Computed values

ordered PtCd0.5Zn0.5 (P4/mmm, no. 123) by PBEsol → volume 15.3 Å³/atom; vs measured: volume 15.22 Å³/atom (diffraction)
VZn2Ga intermetallic (P4/mmm, no. 123) by HSE06 → volume 13.9 Å³/atom